First-principles data

According to PET-OMAD-S (machine-learned potential), intermetallic NiCuAl (P3m1) has a volume of 12.1 A^3/atom.

According to PBE, the barium tin oxide BaSnO$_3$ (Imma) has a volume of 14.6 A^3/atom. Experiment gives BaSnO3 (Pm-3m) a volume of 13.87 Å³/atom (diffraction).

According to PET-OMAD-S (machine-learned potential), the gallium aluminum nitride Ga$_3$AlN$_4$ (Pmc2$_1$) has a volume of 11.2 A^3/atom.

According to PBE, CsCl-type RuSi (Pm-3m) (at 3 GPa) has a volume of 12.6 A^3/atom.

At the PET-MAD-S 1.6 (machine-learned potential) level, the lanthanum gallium oxide LaGaO$_3$ (Imma) (-0.75% biaxial strain parallel to (010)) shows a volume of 11.7 A^3/atom. When unstrained LaGaO3 (Pnma) is measured, the volume is 11.74 Å³/atom (diffraction).

According to PBE, the yttrium aluminum oxide YAlO$_3$ (R32) (under 6 GPa pressure) has a volume of 11.3 A^3/atom. In experiments on YAlO3 (P63/mmc) at ambient pressure, the volume is 12.34 Å³/atom (diffraction).

At the r2SCAN level, SiGe$_7$ (Pmm2) shows a volume of 22.5 A^3/atom.

At the PBEsol level, Cs2NaAlCl6 (Fm-3m) (-2% biaxial strain in the (001) plane) shows a volume of 25.9 A^3/atom.

At the r2SCAN level, TiVN2 (Pmm2) (+2% biaxial strain in the (010) plane) shows a volume of 9.4 A^3/atom.

According to PBEsol, HfTi$_3$Si$_2$Ge$_2$ (Pm) (under 3 GPa pressure) has a volume of 15.3 A^3/atom.

According to Stillinger-Weber (force field), CdHgSTe (P3m1) has a volume of 29.1 A^3/atom.

At the PBE+D3(BJ) level, TiSn$_2$S$_3$Se$_3$ (P3m1) shows a volume of 22.6 A^3/atom.

According to PBEsol, chalcopyrite CuInSe2 (I-42d) has a volume of 24.1 A^3/atom. Measurements on it find a volume of 24.29 Å³/atom (diffraction).

According to PBE, wurtzite ZnS has a volume of 20.2 A^3/atom. In experiments on ZnS (P63mc), the volume is 19.81 Å³/atom (diffraction).

At the rigid-ion Morse (force field) level, the magnesium zinc oxide MgZnO$_2$ (Pm) (-1% biaxial strain parallel to (010)) shows a volume of 11.8 A^3/atom.

At the rVV10 level, rhombohedral BaSnSe2Te (R3m, no. 160) shows a volume of 32.4 A^3/atom.

According to PET-OMat-S (machine-learned potential), C40 VSi$_2$ has a volume of 12.8 A^3/atom. Experiment gives VSi2 (P6422) a volume of 12.82 Å³/atom (diffraction).

At the PBE+D3(BJ) level, Ca2NF (P-3m1) shows a volume of 15.7 A^3/atom.

According to LDA, Mo$_4$S$_3$Se$_3$Te$_2$ (Pm) has a volume of 19.7 A^3/atom.

At the revTPSS level, marshite (CuI) shows a volume of 26.9 A^3/atom. Experiment gives it a volume of 29.08 Å³/atom (diffraction).

At the Stillinger-Weber (force field) level, the cadmium zinc sulfide CdZnS$_2$ (P6$_3$mc) (-2% biaxial strain parallel to (10-10)) shows a volume of 21.6 A^3/atom.

At the r2SCAN+D3(BJ) level, the tin platinum sulfide SnPtS$_4$ (P3m1) shows a volume of 21.0 A^3/atom.

At the PET-MAD-S 1.6 (machine-learned potential) level, HfSi2O6 (C222) shows a volume of 16.8 A^3/atom.

At the PBEsol level, the lead hafnium titanium oxide Pb$_2$HfTiO$_6$ (P4mm) (remark: doubtful) shows a volume of 13.3 A^3/atom.